When CaCu4Bi2 (R-3m) is calculated with DFT (LDA), the volume is 18.5 Å³ per atom.
When rhombohedral Ga7As2Sb5 (No. 160) is calculated with DFT-r2SCAN, the volume is 27.1 Å³ per atom.
When rhombohedral silver indium selenide (No. 166) (uniaxial strain ε = -1.5% along [1-100]) is calculated with DFT (LDA), the volume is 21.1 Å³ per atom. Measurements on unstrained AgInSe2 (I-42d) find a volume of 27.00 Å³/atom (diffraction).
When orthorhombic Ga5PAsSb3 (No. 44) (at 1 gigapascals) is calculated with DFT-HSE06, the volume is 25.4 Å³ per atom.